DFT results

As measured, unstrained IrV (P4/mmm) has a volume of 13.79 Å³/atom (diffraction). When L10 IrV (P4/mmm) ((100)-plane biaxial strain: +0.5%) is calculated with MACE-MPA-0 (machine-learned potential), the volume is 13.9 Å³ per atom. When CdSbP (C2) is calculated with B3LYP, the volume is 28.9 Å³ per atom. We ran r2SCAN+SOC on CdGeBi2 (I-42d) and found that its volume is 35.3 Å³ per atom. When MgCN2 (R-3m) (-2.4% uniaxial strain along [11-20]) is calculated with PET-MAD-S 1.6 (machine-learned potential), the volume is 10.7 Å³ per atom. As measured, HfSi2 (Cmcm) has a volume of 16.23 Å³/atom (diffraction). When C49 HfSi2 is calculated with LDA, the volume is 15.5 Å³ per atom. We ran r2SCAN+rVV10 on CuCo2Hf (P4/mmm) and found that its volume is 12.7 Å³ per atom. In the lab, Cd2SrGe2 (I4/mmm) shows a volume of 24.18 Å³/atom (diffraction). We ran PBEsol on Cd2SrGe2 (I4/mmm) and found that its volume is 23.2 Å³ per atom. We ran PBEsol on Cd3ZnMg2Se3Te3 (Cm) and found that its volume is 29.5 Å³ per atom. We ran HSE06 on InAg8Au2Sb (C2/m) (P = 2.5 GPa) and found that its volume is 18.1 Å³ per atom. When SnHgAg2S3Se (Cm) (uniaxial [010] strain of +2%) is calculated with AM05, the volume is 25.2 Å³ per atom. We ran r2SCAN on LiSiNO (Pmmn) and found that its volume is 7.5 Å³ per atom. When SnInMg6 (P4/mmm) is calculated with PBEsol, the volume is 22.0 Å³ per atom.